Simulation summary

- PbCl2 (Fm-3m): DD-RSH-CAM with spin-orbit coupling calculated band-gap energy 4.52 eV; vs expt.: PbCl2 (Pnma): band gap 4.86 eV (probably a direct gap, at an unstated temperature, from optical spectra, on microcrystals embedded in NaCl)
- TlYb3H (Pm-3m): DFT-r2SCAN calculated band-gap energy 0.00 eV
- Sn3MgCs2Ge (R3m): DFT-HSE06 calculated direct band gap 1.08 eV
- FeMnAs (P-62m), transition: Curie: PBE disordered spins, mean field MFA Curie temperature from disordered spin configurations 963 K
- zinc cyanamide (I-42d): r2SCANh calculated direct band gap 4.37 eV, density 5.77 g/cc, energy above the convex hull of competing phases 378 meV atom⁻¹
- PbFCl-type neodymium oxychloride: DFT-PBE enthalpy of formation -3.03 eV per atom; vs expt.: formation enthalpy -1000 kJ/mol, or -3.456 eV/atom (powder, average of published experimental values)
- AgAsCl (P-3m1): r2SCAN+rVV10 total magnetic moment per atom 0.00 μ_B/atom
- CuB3As2S2 (P-4m2): DFT-r2SCAN density 4.59 g/cc, atomization energy per atom 4.47 eV per atom
- ZnMn2GeN4 (I-42m): DFT-r2SCAN total magnetic moment per atom 1.00 μ_B/atom
- VIr3 (P63/mmc): DFT-PBE enthalpy of formation -0.51 eV per atom
- Ca2La2O3Te2 (I4/mmm): DFT-r2SCAN total magnetic moment per atom 0.00 μ_B/atom
- Na4N2H4 (P1): DFT-r2SCAN density 1.61 g/cc, atomization energy per atom 2.59 eV per atom
- Mn2CrSbO6 (R3): r2SCAN+rVV10 maximum magnetic moment on an individual atom 4.09 μB, saturation magnetization 0.00 T, FM stabilisation energy against the most favourable competing order -51 meV per magnetic atom; vs expt.: Mn2CrSbO6 (P21/c): ordered moment 4.8 μB (for Mn, 2 K, neutron powder diffraction)
- CrOF2 (Cc): r2SCAN+U (remark: the magnetic order is undecided) total magnetic moment per atom 0.50 μ_B/atom
- Rh2ULu (Fm-3m): DFT-r2SCAN density 13.12 g/cc, atomization energy per atom 5.85 eV per atom, DOS at E_F 0.974 per eV per atom
- TaO2I (Cmcm): DFT-r2SCAN total magnetic moment per atom 0.00 μ_B/atom
- CrFe3O6 (R32): r2SCAN+U enthalpy of formation -1.86 eV per atom
- Ni3Na2O6 (C2/m): DFT-HSE06 enthalpy of formation -1.21 eV per atom
- MnTiO3 (R3c): PBE+U (remark: without LO-TO splitting) maximum zone-center phonon frequency (no LO-TO splitting) 749 cm⁻¹; vs expt.: MnTiO3 (ilmenite, R-3): highest zone-centre phonon 684 cm⁻¹ (ceramic, 300 K, Raman spectroscopy)
- SO3Cl5P (P1): r2SCAN+rVV10 calculated direct band gap 3.53 eV
- BiGeTe3 (R-3): r2SCAN+rVV10 total magnetic moment per atom 0.00 μ_B/atom
- Ru3Mn3BAs2 (P-62m), transition: Curie: PBE linear response Curie-Weiss temperature from linear response 640 K, linear-response magnon bandwidth W 139 meV
- Nb2Pb6S11 (P-3): DFT-r2SCAN enthalpy of formation -0.71 eV per atom
- RbCuF4 (P4/nmm): DFT-r2SCAN V/N 14.5 Å³ per atom